Computed values

## PdPtGe (#6)
MACE-MPA-0 (machine-learned potential) results
shear modulus (Hill average): 38.51 GPa
Young's modulus (Hill average): 107.6 GPa
Poisson's ratio (Hill average): 0.397

## Cs₂CdF₄(001) surface (#139), slab thickness = 22.3 Å
vdW-DF-cx results
electron affinity: 1.7 eV

## SiGeC₂ (#115)
DFT-r2SCAN results
elastic Debye temperature: 911.1 K

## HfZrCN (#123), neutral nitrogen self-interstitial, 32-atom supercell, referenced to the pure elements
DFT-PBE results
remark: doubtful: it includes the strain energy of another functional's geometry
formation energy: 2.8 eV

## hexagonal CdS, bismuth on the sulfur site, 1 of 18 replaced
DFT-PBEsol results
lattice constant a: 4.143 Å
lattice constant c: 6.824 Å
mean distance from the doped site to its 4 nearest neighbours: 2.798 Å
change in volume per atom: 2.211 %

## orthorhombic Ca₃NAs(001) surface, slab thickness = 6.7 Å
DFT-PBE results
electron affinity: 0.4 eV

## CdZnO2 (P3m1), neutral O vacancy (next to 1 Cd and 3 Zn), 36-atom cell, from the pure elements
PBE+D3 results
remark: doubtful: it includes the strain energy of another functional's geometry
formation energy: 3.5 eV

## NaSn2As2 (R-3m), Pb substituting for As, 1 in 14
DFT-PBE results
substitution energy: 0.9 eV

## LaAl₂Ge₂ (#164), indium on the germanium site, 1 of 12 replaced
DFT-PBEsol results
density of states within about 0.4 eV of the Fermi level: 0.350 states/eV per atom

## AlAs(110) surface, slab thickness = 10.0 Å
DFT-PBEsol results
electron affinity: 4.6 eV
measured: AlAs (F-43m): electron affinity 3.5 eV (approximate value)

## BeGeAsP (#6)
DFT (LDA) results
density of states within about 0.4 eV of the Fermi level: 0.063 states/eV per atom

## NbReGe₄(100) surface (#12), slab thickness = 4.1 Å
MACE-MPA-0 (machine-learned potential) results
surface energy: 1.1 J/m2

## WSiC2 (P3m1), (11-20) surface, 4.6 Å film
DFT-PBEsol results
surface energy: 2.3 J/m2

## HfZr₂TiO₈ (#21)
r²SCAN+rVV10 results
remark: doubtful: it includes the strain energy of another functional's geometry
energy of mixing from HfTi3O8 and HfZr3O8 in the C222 structure: 13.69 meV/atom

## Ge₇C (#215), boron on the carbon site, 1 of 4 replaced
DFT-PBE results
remark: doubtful: it includes the strain energy of another functional's geometry
substitution energy: -1.7 eV

## PtSSe (P-3m1), neutral H interstitial, 24-atom cell
vdW-DF-C09 results
density of states within about 0.4 eV of the Fermi level: 0.239 states/eV per atom

## Ru2RhAl3 (P-3m1)
SCAN results
remark: doubtful
density of states within about 0.4 eV of the Fermi level: 0.462 states/eV per atom

## In₂SeS (#160), freestanding sheet, number of layers: 3
DFT (LDA) results
remark: doubtful
ionization potential: 5.7 eV

## Cd₂HgS₂Se (#156), neutral missing selenium atom, +1.6% biaxial strain in the (0001) plane of the ordered structure, 24-atom supercell
DFT-PBE results
remark: doubtful
largest shift of a host atom: 1.803 Å

## InAlP₂(11-20) surface (#156), slab thickness = 6.0 Å
DFT-r2SCAN results
theoretical smallest direct gap: 1.636 eV
measured: Al0.5In0.5P (alloy, F-43m): smallest direct gap 2.69 eV (film, 5 K)

## MgFe₂O₃(001) surface (#139), slab thickness = 6.4 Å
DFT-PBEsol results
magnetic moment: 1.3 μB/atom

## CsI (Fm-3m)
HSE06@PBE results
theoretical smallest direct gap: 4.932 eV
measured: CsI (Pm-3m): band gap 6.2 eV

## TiCrO4 (Pmn21)
DFT-PBEsol results
density of states within about 0.4 eV of the Fermi level: 0.195 states/eV per atom
spin polarisation near the Fermi level: 99.77 %
largest spin moment on one atom: 1.633 μB

## TaNi₃(100) surface (#59), slab thickness = 6.4 Å
SevenNet-l3i5 (machine-learned potential) results
surface energy: 1.7 J/m2

## Mo₃Ag (#10), neutral silver antisite on the molybdenum site (14-fold site), Mo-rich environment, 24 atoms per supercell
DFT-r2SCAN results
formation energy: -0.6 eV

## Ga₂AlAs₃(100) surface (#44), slab thickness = 6.0 Å
PBE+D3(BJ) results
ionization potential: 5.0 eV

## boron subarsenide (B₆As), neutral boron antisite on the arsenic site, supercell size: 28 atoms
r²SCAN+D3(BJ) results
theoretical widest gap near the Fermi level: 2.772 eV
theoretical gap between filled and empty levels: 0.000 eV
measured: undoped B6As (R-3m): band gap 3.47 eV

## In₃AlGa₂P₃As₃(010) surface (#8), slab thickness = 18.3 Å
r²SCAN+D3(BJ) results
remark: doubtful: it includes the strain energy of another functional's geometry
surface energy: 0.7 J/m2

## VCrAs₂ (#26), phosphorus on the arsenic site (next to 2 As, 2 Cr and 4 V), doped with 25% phosphorus
rev-vdW-DF2 results
remark: doubtful: the average over energy may be far from the value at the Fermi level itself, and can even change the other way
density of states within about 0.4 eV of the Fermi level: 0.810 states/eV per atom

## HfNbC₂(110) surface (#123), slab thickness = 9.1 Å
SevenNet-0 (machine-learned potential) results
surface energy: 1.7 J/m2

## monoclinic AlNbO₄(100) surface, slab thickness = 5.8 Å
DFT-PBE results
ionization potential: 7.6 eV

## AlGaTeSe, freestanding sheet
PET-OMAD-S (machine-learned potential) results
remark: doubtful: the cell and its end members may not have kept one structure
energy of mixing from Al2TeSe and Ga2TeSe as such sheets: -3.459 meV/atom